Simulation summary

- ordered LiBSe0.5S1.5 (C2): PBEsol v_L (polycrystal) 6.311 km/s, polycrystalline transverse sound velocity 3.484 km/s, elastic Debye temperature θ_D 467.1 K
- CoPtNi2 (I4/mmm): PBEsol v_L (polycrystal) 5.387 km/s, polycrystalline transverse sound velocity 2.846 km/s, elastic Debye temperature θ_D 417.2 K
- ordered BeZn0.5Hg0.5S2 (Pm): PBEsol v_L (polycrystal) 5.221 km/s, polycrystalline transverse sound velocity 2.838 km/s, elastic Debye temperature θ_D 361.7 K
- Lu5ScAl2N (I4mm): PBEsol v_L (polycrystal) 4.106 km/s, polycrystalline transverse sound velocity 2.465 km/s, elastic Debye temperature θ_D 293.9 K
- YLu3Si4 (Cm): PBEsol v_L (polycrystal) 5.091 km/s, polycrystalline transverse sound velocity 3.075 km/s, elastic Debye temperature θ_D 374.2 K
- ordered In0.125Ga0.125Al0.75P0.5As0.5 (Imm2): GFN1-xTB (tight binding) v_L (polycrystal) 5.371 km/s, polycrystalline transverse sound velocity 2.872 km/s, elastic Debye temperature θ_D 340.1 K
- ZrAuAl (F-43m): HSE06 v_L (polycrystal) 5.008 km/s, polycrystalline transverse sound velocity 2.724 km/s, elastic Debye temperature θ_D 329.9 K
- K2YO6I (Fm-3m): MACE-MPA-0 (machine-learned potential) v_L (polycrystal) 6.710 km/s, polycrystalline transverse sound velocity 3.892 km/s, elastic Debye temperature θ_D 526.1 K
- ordered Mo0.5W0.5Rh2 (P-1): PBEsol v_L (polycrystal) 6.193 km/s, polycrystalline transverse sound velocity 3.423 km/s, elastic Debye temperature θ_D 470.9 K
- La2Pd6B (R-3m): SevenNet-0 (machine-learned potential) (remark: doubtful: it relaxed to a cell whose proportions differ from the given one's by over 8%) v_L (polycrystal) 4.128 km/s, polycrystalline transverse sound velocity 1.558 km/s, elastic Debye temperature θ_D 202.3 K
- Sr4O3 (P-43m): MACE-MPA-0 (machine-learned potential) v_L (polycrystal) 3.762 km/s, polycrystalline transverse sound velocity 2.090 km/s, elastic Debye temperature θ_D 228.6 K
- Nb6Zr2VCr3 (Cmmm): r2SCAN v_L (polycrystal) 4.903 km/s, polycrystalline transverse sound velocity 1.674 km/s, elastic Debye temperature θ_D 221.5 K
- Be3ZnTe4 (P-43m): r2SCAN v_L (polycrystal) 4.532 km/s, polycrystalline transverse sound velocity 2.665 km/s, elastic Debye temperature θ_D 304.9 K
- ordered In0.25Al0.5Ga0.25P0.75As0.25 (Pm): r2SCAN v_L (polycrystal) 6.085 km/s, polycrystalline transverse sound velocity 3.452 km/s, elastic Debye temperature θ_D 406.3 K
- Cu8Li3Zn3 (C2/m): PBEsol v_L (polycrystal) 4.824 km/s, polycrystalline transverse sound velocity 2.516 km/s, elastic Debye temperature θ_D 367.6 K
- MoCoGa (F-43m): PBEsol v_L (polycrystal) 6.183 km/s, polycrystalline transverse sound velocity 3.321 km/s, elastic Debye temperature θ_D 454.8 K
- Fe2Co5Ge (Pbam): PBEsol v_L (polycrystal) 6.010 km/s, polycrystalline transverse sound velocity 3.056 km/s, elastic Debye temperature θ_D 461.3 K
- MnFe4Ni (Amm2): PBEsol v_L (polycrystal) 5.445 km/s, polycrystalline transverse sound velocity 3.011 km/s, elastic Debye temperature θ_D 450.2 K
- ordered YTa0.5Nb0.5N2O (Pm): PBEsol v_L (polycrystal) 6.216 km/s, polycrystalline transverse sound velocity 3.126 km/s, elastic Debye temperature θ_D 446.0 K
- Sr2YScAu4Zn4 (C2/m): r2SCAN v_L (polycrystal) 3.318 km/s, polycrystalline transverse sound velocity 1.527 km/s, elastic Debye temperature θ_D 182.2 K
- Ni3Pt3Al2 (Fmmm): PBEsol v_L (polycrystal) 5.215 km/s, polycrystalline transverse sound velocity 2.757 km/s, elastic Debye temperature θ_D 391.8 K
- BeZn3Se3S (R3m): PBEsol v_L (polycrystal) 4.907 km/s, polycrystalline transverse sound velocity 2.663 km/s, elastic Debye temperature θ_D 325.4 K
- KI (Fm-3m): PBEsol v_L (polycrystal) 2.551 km/s, polycrystalline transverse sound velocity 1.391 km/s, elastic Debye temperature θ_D 132.3 K; vs expt.: longitudinal speed of sound = 2.62 km/s (at 298 K), transverse speed of sound = 1.382 km/s (rock salt, single crystal, 295 K, Hill average of single-crystal constants, ultrasonic pulse), Debye temperature = 131 K (calorimetric, limit T to 0 K)
- Co3Cu4 (Imm2): PBEsol v_L (polycrystal) 5.606 km/s, polycrystalline transverse sound velocity 2.846 km/s, elastic Debye temperature θ_D 428.0 K